{"formula": "monoclinic Sr2Co2O5", "sg": "Cm", "case": "point defect Rh_Co (site 1 of 2), 1/8 substitution", "xc": "vdW-DF2", "density of electronic states g(E) within roughly 0.4 eV on either side of the Fermi level [states/eV per atom]": 0.585, "degree of spin polarisation around E_F [%]": -42.13, "total spin magnetic moment of the cell [μ_B]": 14.2, "largest on-site spin moment [μ_B]": 1.979}
{"formula": "triclinic BeAg2SiTeSe3", "sg": "P1", "xc": "PBEsol", "formation energy per atom [eV/atom]": -0.30}
{"formula": "B8 aluminium arsenide", "case": "point defect Li_Al, 1/18 substitution", "xc": "PBEsol", "ΔE_sub [eV]": 0.02}
{"formula": "trigonal Y2SSeH2", "sg": "P-3m1", "case": "(11-20) surface, t_film = 3.8 Å", "xc": "r2SCAN+rVV10", "E_surf [J/m^2]": 0.96}
{"formula": "ilmenite-type ZnGeO3", "sg": "R-3", "case": "Cr substituting for Zn, 1 in 8", "xc": "WC", "remark": "doubtful: it includes the strain energy of another functional's geometry", "ΔE_sub [eV]": 0.61}
{"formula": "Ir3ZnGa2", "sg": "P4/mmm", "case": "(110) surface, 8.5 Å film", "xc": "TM", "density of electronic states g(E) within roughly 0.2 eV on either side of the Fermi level [states/eV per atom]": 0.513}
{"formula": "trigonal Mg3Y3PdCuAl", "sg": "P3", "xc": "BEEF-vdW", "density of electronic states g(E) within roughly 0.4 eV on either side of the Fermi level [states/eV per atom]": 0.747}
{"formula": "triclinic Zr2TaMoC4", "sg": "P1", "case": "neutral point defect Ta_Mo, 32-atom supercell", "xc": "PBEsol", "density of electronic states g(E) within roughly 0.4 eV on either side of the Fermi level [states/eV per atom]": 0.335}
{"formula": "tetragonal Pt4Ag5", "sg": "I4/mmm", "xc": "EAM (force field)", "cell volume per atom [Å3/atom]": 15.6}
{"formula": "rhombohedral Zr5P2S4", "sg": "R-3m", "case": "neutral point defect V_S (6-fold site), 33-atom simulation cell, with respect to the elemental phases", "xc": "MACE-MPA-0 (machine-learned potential)", "remark": "doubtful: it includes the strain energy of another functional's geometry", "E_form [eV]": 3.89}
{"formula": "tetragonal CuMnTe2", "sg": "P-4m2", "case": "neutral point defect Mn_Te, 32-atom supercell", "xc": "HSE06", "total spin magnetic moment of the cell [μ_B]": 39, "largest on-site spin moment [μ_B]": 4.607}
{"formula": "layered perovskite Li2SrTa2O7", "sg": "I4/mmm", "case": "point defect F_O (5-fold site), 1/14 substitution", "xc": "DD-RSH-CAM", "remark": "doubtful", "total spin magnetic moment of the cell [μ_B]": 0.000, "largest on-site spin moment [μ_B]": 0.000}
{"formula": "CoCuSn4", "sg": "P4/mmm", "case": "(101) surface, 10.8 Å film", "xc": "PET-OMat-S (machine-learned potential)", "E_surf [J/m^2]": 0.47}
{"formula": "VCoPtPd", "sg": "I-4m2", "case": "(100) surface, 7.5 Å film", "xc": "r2SCAN", "remark": "doubtful: the cells may be in different spin or electronic states, so their differences needn't come from the stated change", "density of electronic states g(E) within roughly 0.2 eV on either side of the Fermi level [states/eV per atom]": 0.913, "degree of spin polarisation around E_F [%]": -10.45, "largest on-site spin moment [μ_B]": 1.876}
{"formula": "tetragonal CuAg2InTiSe4", "sg": "P-42m", "xc": "LDA", "remark": "doubtful: the cell and its end members may not have kept one structure", "alloy formation enthalpy from the P-43m parent compounds Ag3InTiSe4 and Cu3InTiSe4 [meV atom⁻¹]": -21.74}
{"formula": "cubic MnCoSb", "sg": "Fm-3m", "xc": "r2SCAN", "a-axis length [Å]": 11.67, "lab value": "a = 11.73 Å (cubic Co2MnSb/MnSb superstructure with doubled cell, powder, X-ray diffraction)"}
{"formula": "monoclinic KInGe2O6", "sg": "C2/c", "case": "(001) surface, t_film = 8.2 Å", "xc": "PBEsol", "computed smallest valence-to-conduction band gap at the same k-point [eV]": 0.827}
{"formula": "monoclinic CdSn2I6", "sg": "C2/m", "case": "freestanding sheet, 2 monolayers", "xc": "r2SCAN+D3(BJ)-ATM", "ionization potential (IP) [eV]": 5.83}
{"formula": "Hg2SnGeAsP3", "sg": "P1", "xc": "r2SCAN", "formation energy per atom [eV/atom]": 0.00}
{"formula": "rhombohedral Ti8CN4", "sg": "R-3m", "case": "point defect Bi_Ti (3-fold site), 1/16 substitution", "xc": "PBEsol", "density of electronic states g(E) within roughly 0.4 eV on either side of the Fermi level [states/eV per atom]": 0.549}
{"formula": "thortveitite-type cadmium pyrovanadate", "xc": "PBEsol", "conduction-band effective mass [m₀]": 1.44}
{"formula": "rhombohedral CsInF3", "sg": "R-3", "xc": "r2SCAN", "elastic stiffness c33 [GPa]": 47.06, "elastic stiffness c44 [GPa]": 13.03, "Poisson's ratio (Hill)": 0.434}
{"formula": "tetragonal Ta3Ru2Al", "sg": "P4/mmm", "case": "neutral point defect V_Ru, 24-atom simulation cell, with respect to the elemental phases", "xc": "HSE06", "remark": "doubtful: it includes the strain energy of another functional's geometry", "E_form [eV]": 2.91}
{"formula": "hexagonal NaO (disodium peroxide)", "sg": "P6_3/mmc", "xc": "r2SCAN+D4", "cell volume per atom [Å3/atom]": 12.1, "lab value": "NaO (P-62m): volume 12.48 Å³/atom (diffraction)"}